ScGe2 (Cmcm): calculated and measured properties

Superconducting temperature
- calculated, DFT (r2SCAN): 1.2 K
- calculated, anisotropic Eliashberg theory in r²SCAN: 1.3 K
- calculated, r²SCAN, by McMillan's formula: 1.4 K
- calculated, isotropic Eliashberg theory in r²SCAN: 1.2 K
- calculated, isotropic Eliashberg theory in PBEsol: 0.5 K
- calculated, r²SCAN, by Allen and Dynes formula: 1.4 K
- calculated, anisotropic Eliashberg theory in PBEsol: 0.6 K
- measured: 1.3 K
- measured: 1.31 K (ZrSi2 type, oC12)

Band gap
- calculated, DFT (PBEsol): 0.00 eV
- calculated, HSEsol: 0.00 eV
- calculated, MS1: 0.00 eV
- calculated, HSE12s: 0.00 eV
- calculated, r²SCAN+rVV10: 0.00 eV
- calculated, AM05: 0.00 eV
- calculated, mBEEF: 0.00 eV
- calculated, LDA (VWN): 0.00 eV
- calculated, hybrid DFT (HSE06): 0.00 eV
- calculated, v2-sregTM: 0.00 eV
- calculated, r²SCAN+SOC: 0.00 eV
- calculated, DFT (r2SCAN): 0.00 eV
- calculated, optB86b-vdW: 0.00 eV
- calculated, DFT (LDA): 0.00 eV
- measured: 0 eV (a metal, no gap)